compound; space group; system; experiment; theory; remark; result
scandium lead tantalum oxide ScPb2TaO6; No. 123; -; -; LAK; doubtful; hole conductivity effective mass (directional harmonic mean) 0.543 m_0
CrMnSi2; Pmn21; on the lattice of TiMnSi2; -; GGA-PBEsol; -; largest single-site spin moment (m_max) 1.635 Bohr magnetons
barium lead hafnium oxide BaPbHf2O6; No. 25; under uniaxial strain of +2.4% in the [001] direction, other dimensions fixed; -; GGA-PBEsol; -; low-frequency dielectric constant 63.2
H12CuSnN2O6; No. 2; under biaxial strain of +3% in the (100) plane; -; MS2; -; electron band mass 3.93 m_0
manganese tantalum oxide Mn3Ta4O13; No. 8; -; -; r²SCAN; -; largest single-site spin moment (m_max) 4.490 Bohr magnetons
BiTaPI; P3m1; -; -; LDA; -; theoretical band gap 0.00 eV
Ge2As2Te5; No. 164; -; -; LDA; doubtful: the gap is so narrow that the bands may be crossed or inverted; theoretical Eg^dir 0.136 eV
rock-salt CdSe; -; uniaxial strain ∥ [111]: +1.2%; unstrained CdSe (P63mc): volume 28.05 Å³/atom (diffraction); PW91; -; volume 23.6 Å³/atom
HfSnTe2Se2; No. 5; uniaxial strain ∥ [100]: -0.75%; -; r²SCAN; -; "unit-cell edge length a 8.805 Å; lattice parameter b 11.21 Å; lattice parameter c 6.200 Å; ρ_calc 5.371 g/cm³; average nearest-neighbor distance 2.599 Å; min. Hf–1NN distance 2.511 Å"
Nb4C3Hf; No. 194; under biaxial strain of +1.5% in the (0001) plane; -; GGA-PBEsol; -; "unit-cell edge length a 3.170 Å; lattice parameter c 25.13 Å; ρ_calc 8.904 g/cm³; average nearest-neighbor distance 2.315 Å; min. Nb–1NN distance 2.170 Å; longest Nb–neighbour distance in the first coordination sphere 2.248 Å"
ordered Sn0.5Si0.5C; No. 186; -; -; PBE+D3; -; lowest zone-center optical phonon frequency (negative if imaginary) 85.20 cm-1
PbZnSSe; No. 156; uniaxial strain ∥ [0001]: -1.5%; -; LDA; without LO-TO splitting; highest phonon wavenumber at q = 0 (without LO–TO splitting) 276 cm-1